First-principles data

r²SCAN+rVV10 predicts that CaSbBr [P4/nmm] has a volume of 27.3 Å³/atom.

r²SCAN gives IrPRh [F$\bar{4}$3m] a density of 12.84 g/cm³, an energy above competing phases of -5 meV/atom, a cohesive energy of 5.98 eV/atom and a states at Fermi level of 0.27 per eV per atom.

r²SCAN gives CaH$_2$Rh [P4/mmm] a phonon-limited resistivity at 300 K along the best direction in r2SCAN of 2.81 μΩ cm, a ratio of the highest to the lowest resistivity by direction in r2SCAN of 2.87, a phonon-limited resistivity at 77 K by Ziman's formula in r2SCAN of 0.45 μΩ cm, a rise of the phonon-limited resistivity with temperature at 300 K of 0.51 % per K, a Drude lifetime of the electrons at 300 K in r2SCAN of 44.6 fs and a plasma energy in r2SCAN of 5.53 eV.

HSE06 gives Ac$_2$F$_4$S$_2$Sr [I4/mmm] a calculated band gap of 3.13 eV.

r²SCAN gives CrS [P6$_3$/mmc] a volume of 16.0 Å³/atom. In the lab, CrS (P63/mmc) shows a volume of 14.81 Å³/atom (diffraction).

r²SCAN predicts that BaHSbZn [P3m1] has a magnetic moment of 0.00 μB/atom.

HSE06 predicts that AgRhS$_2$ [R3m] has a calculated least direct gap of 1.81 eV.

r²SCAN+rVV10 gives BeGeLi [P4/nmm] a formation energy of -0.12 eV/atom.

r²SCAN gives CdPtSc$_2$ [Fm$\bar{3}$m] a magnetic moment of 0.00 μB/atom.

LDA gives Cu3Au-type Pt$_3$Sn a formation energy of -0.39 eV/atom. Measurements on Pt3Sn (Pm-3m) find a formation enthalpy of -200.8 kJ/mol (298 K, direct calorimetry).

r²SCAN gives CuKS [Pnma] an electronic permittivity of 3.69, a lowest optical vibration at Γ of 25 cm⁻¹, a highest vibration at Γ, with the longitudinal shift of 428 cm⁻¹ and a mean frequency of the polar vibrations of 90 cm⁻¹.

r²SCAN+rVV10 gives H$_4$LaPd [P$\bar{6}$] a ratio of the highest to the middle plasma frequency of 17.8.

r²SCAN predicts that AlF$_6$Lu [R$\bar{3}$] has a magnetic moment of 0.00 μB/atom.

HSE06 gives AgHgScI6 [P312] a calculated band gap of 1.42 eV.

r²SCAN gives Rh2S3 [P21/m] a magnetic moment of 0.00 μB/atom.

r²SCAN, of the electrons alone, at long wavelengths predicts that BeF$_5$Lu [Pnma] has a refractive index of 1.461 and a birefringence of 0.030.

r²SCAN predicts that Hf$_3$PdTa$_4$ [P4/mmm] has a volume of 18.9 Å³/atom.

r²SCAN predicts that SSeSn$_2$ [Pmc2$_1$] has a density-of-states mass of the electrons of 0.44 mₑ, an electron mass in the lightest direction of 0.16 mₑ, an electron mass in the heaviest direction of 0.55 mₑ, an electrons' distance to the next band at their edge of 0.84 eV, a density-of-states mass of the holes of 0.61 mₑ and a hole mass in the lightest direction of 0.19 mₑ.

r²SCAN+rVV10 predicts that Li5CuAs2 [Pmmn] has a volume of 15.2 Å³/atom.

r²SCAN predicts that CaMgN$_2$Zn [P3m1] has an electronic permittivity by r2SCAN of 6.07.

HSE06+D3 predicts that C$_4$H$_2$N$_2$S$_2$ [P$\bar{1}$] has a volume of 13.4 Å³/atom.

r²SCAN, of the electrons alone gives BrGaO [Pmmn] a birefringence of 0.249 and a refractive index of 1.982.

PBEsol, for the best-conducting or the mean polarisation predicts that BaCd$_2$Mg$_3$ [P6/mmm] (wavelength: 800, thickness: 10) has an energy of the lowest plasmon for the best-conducting or the mean polarisation of 8.37 eV.

r²SCAN+rVV10 predicts that pyrite-type RhTe$_2$ has a magnetic moment of 0.00 μB/atom.

r²SCAN+rVV10 predicts that B$_4$S$_3$Se [R$\bar{3}$m] has a density of 3.16 g/cm³, an energy above competing phases of 9 meV/atom and a cohesive energy of 5.05 eV/atom.

PBEsol with the coupling to phonons gives AuH$_2$Ra [I4/mcm] a Sommerfeld coefficient γ of 5.06 mJ/(mol K²).

r²SCAN gives rutile-type O$_2$Zr a calculated least direct gap of 4.13 eV. In the lab, O2Zr (monoclinic, P21/c) shows a smallest direct gap of 5.3 eV (electron energy loss spectroscopy).

rev-vdW-DF2 predicts that Hf2PbH2 [P-3m1] has a calculated band gap of 0.00 eV.

r²SCAN+rVV10 predicts that AsPtSr [P$\bar{6}$m2] has a volume of 23.3 Å³/atom.

r²SCAN+rVV10 gives demicheleite-(Br) (BiBrS) a density-of-states mass of the electrons of 1.41 mₑ, an electron mass in the lightest direction of 0.27 mₑ, an electron mass in the heaviest direction of 1.40 mₑ, an electrons' distance to the next band at their edge of 0.32 eV, a density-of-states mass of the holes of 2.46 mₑ and a hole mass in the lightest direction of 1.06 mₑ.

r²SCAN+rVV10 predicts that Ca2MgP2 [Pnma] has a static dielectric constant of 15.0.

G0W0 with spin-orbit coupling predicts that BiFS [P4/nmm] has a calculated band gap of 1.97 eV.